{"formula": "L21 GaNi2Ti", "observed": "formation enthalpy -0.441 eV per atom (give or take 0.023, by high-temperature direct reaction calorimetry)", "xc": "rev-vdW-DF2", "E_f [eV/atom]": -0.6}